DFT results

Task: estimate the GW (G0W0@PBEsol) result for Hf3ZrO8 (space group P-4m2).
Answer: calculated smallest direct gap 6.112 eV

Task: estimate the DFT (PBEsol) result for NbMoNi6 (space group P-6m2) (at 2.5 GPa).
Answer: V/N 11.6 Å^3/atom

Q: What does GFN1-xTB (tight binding) give for CoNi$_{2}$Si$_{6}$ (space group Immm) (+2.25% isotropic strain within the (001) plane)?
A: The V/N is 14.6 Å^3/atom.

Q: What does r2SCAN meta-GGA give for ordered Zn$_{3}$Sb$_{1.5}$As$_{0.5}$ (space group R-3m)?
A: The V/N is 23.5 Å^3/atom.

Q: What does PET-OMat-S (machine-learned potential) give for ordered SrHf$_{0.5}$Ti$_{0.5}$O$_{3}$ (space group P4/mmm) (at 15 GPa)?
A: The V/N is 12.3 Å^3/atom.

Task: estimate the PET-OMat-S (machine-learned potential) result for TaNbN2 (space group Imm2).
Answer: bulk modulus B$_{0}$ 331 GPa

Task: estimate the DFT (PBE) result for Ca$_{6}$Mn$_{2}$Sn$_{7}$ (space group C2/m).
Answer: max. atomic spin moment m$_{s}$ 3.510 μ_B

Q: What does PET-OMat-S+D3(BJ) (machine-learned potential) give for ordered Ge$_{0.25}$Si$_{0.75}$O$_{2}$ (space group C2) (+1% isotropic strain within the (100) plane)?
A: The V/N is 14.2 Å^3/atom.

Task: estimate the r2SCAN meta-GGA result for VMoN2 (space group P-3m1).
Answer: N(E) within ~0.2 eV of E$_{F}$ 0.481 states/eV per atom and avg. Fermi velocity v$_{F}$ 4.898 10⁵ m/s

Task: estimate the DFT (PBE) result for PtSi (space group F-43m).
Answer: V/N 20.0 Å^3/atom
Measurements on PtSi (Pnma) find a volume of 14.95 Å³/atom (diffraction).

Q: What does rev-vdW-DF2 give for ordered SnS$_{0.125}$Se$_{0.875}$ (space group Pm)?
A: The V/N is 26.9 Å^3/atom.

Task: estimate the DFT (PBE) result for B1 TiC (at 2.5 GPa).
Answer: V/N 10.0 Å^3/atom
When TiC (Fm-3m) at ambient pressure is measured, the volume is 10.13 Å³/atom (diffraction).

Q: What does PBE+U give for NaNi2BiO4 (space group P4/nmm)?
A: The a-axis length is 7.422 Å and the lattice constant c is 4.364 Å.

Q: What does DFT (PBEsol) give for HfZrN (space group Cmmm) (at 16 GPa)?
A: The DOS at the Fermi level is 0.469 states/eV per atom.

Q: What does PET-OMat-S (machine-learned potential) give for ordered Y$_{2}$Ga$_{0.5}$Al$_{0.5}$Sb$_{3}$ (space group Pm)?
A: The G$_{Hill}$ is 10.85 GPa, the isotropic Young's modulus in the Voigt–Reuss–Hill (VRH) scheme is 28.48 GPa, the ν$_{H}$ is 0.312, the polycrystalline longitudinal elastic wave velocity v$_{l}$ is 2.697 km/s, the polycrystalline transverse sound velocity is 1.409 km/s and the Debye temperature Θ$_{D}$ from the average sound velocity is 151.1 K.

Q: What does DFT (PBE) give for CuGaSSe (space group Cc) (at 4 GPa)?
A: The electron effective mass is 0.11 mₑ.